DFT results

Crystal	Symmetry	Theory	Result	measured
(310) As2 Se6 Zn3 surface	I-43m	r²SCAN+rVV10	γ_surf 0.62 J/m2	-
Ti11SiO24	C2	r²SCAN+U	bulk modulus B0 200 GPa	-
Hf3Zr4Pd4	P4/nmm	PBEsol	formation energy from the elements -0.53 eV/atom	-
Ca4 Sn3 Te7	I4/mmm	r²SCAN+rVV10	calculated minimum vertical gap between the valence and conduction bands 0.58 eV	-
(101) Be2 Er1 Rh3 surface	Imma	PBEsol	work function 4.44 eV	-
B3 O6 Y1	Ibam	derived from the study of a defect (r²SCAN, against HSE06's band edges), and from the study of self-trapping (r²SCAN, with the carrier's self-interaction removed)	reaction energy for replacement of a hole by a proton -1.01 eV	-
Ca1 O6 Ta2	R3	r2SCAN	average volume per atom 13.1 A^3/atom	Ca1 O6 Ta2 (Pnma): volume 12.41 Å³/atom (diffraction)
Rb2 Sn1 Te5	I4/mcm	r²SCAN+rVV10	calculated VBM–CBM gap 0.81 eV	-